DFT results

PBEsol+U predicts that sulvanite-type Cu3VTe4 (P-43m) has a volume of 25.0 Å³ per atom.

vdW-DF-cx gives Sc5Al2P7 (C2/m) (+1% biaxial strain parallel to (010)) a volume of 18.2 Å³ per atom.

MEAM (force field) gives omega-phase Ti a volume of 17.7 Å³ per atom. In experiments on Ti (P63/mmc), the volume is 17.66 Å³/atom (diffraction).

LDA predicts that CdI2-type HfS2 ([11-20] axis strained uniaxially by +2%) has a volume of 20.9 Å³ per atom.

MACE-MPA-0 (machine-learned potential) gives Sr2HfTiO6 (I4/m) (+3% biaxial strain in the (110) plane) a volume of 13.6 Å³ per atom.

LDA predicts that 4H-ZnS (+1% biaxial strain parallel to (0001)) has a volume of 18.9 Å³ per atom. In the lab, unstrained ZnS (4-layer polytype, P63mc) shows a volume of 19.81 Å³/atom (diffraction).

PET-OMat-S (machine-learned potential) gives Ba2TiRuO6 (P4/mmm) a volume of 13.2 Å³ per atom.

PBE predicts that TmEr4Ni2Sn (I4/mcm) has a volume of 23.8 Å³ per atom.

optB88-vdW gives HfMoN2 (P-6m2) (+1.5% biaxial strain in the (11-20) plane) a volume of 11.1 Å³ per atom.

PBE+D3(BJ) gives tetragonal GeS2 (I-42d) (-1% biaxial strain in the (110) plane) a volume of 22.9 Å³ per atom. Experimentally, unstrained GeS2 (I-42d) has a volume of 22.88 Å³/atom (diffraction).

PBE predicts that rhombohedral GeSe (R3m) has a volume of 23.7 Å³ per atom. Experimentally, GeSe (Pnma) has a volume of 22.57 Å³/atom (diffraction).

PBE predicts that Cu2InGaSe4 (Ama2) has a volume of 24.2 Å³ per atom.

PET-OMat-S (machine-learned potential) predicts that KNaLi2Se2 (P4mm) has a volume of 23.0 Å³ per atom.

r2SCAN predicts that Cs2SnI6 (Fm-3m) ([001] axis strained uniaxially by -2%) has a volume of 45.9 Å³ per atom. When unstrained Cs2SnI6 (Fm-3m) is measured, the volume is 43.67 Å³/atom (293 K, diffraction).

MACE-MPA-0 (machine-learned potential) gives rock-salt TiC ([001] axis strained uniaxially by +2%) a volume of 10.3 Å³ per atom. As measured, unstrained TiC (Fm-3m) has a volume of 10.13 Å³/atom (diffraction).

PET-OMat-S (machine-learned potential) gives Sc2Hf5ZrN2 (Amm2) (-2.25% biaxial strain parallel to (100)) a volume of 18.2 Å³ per atom.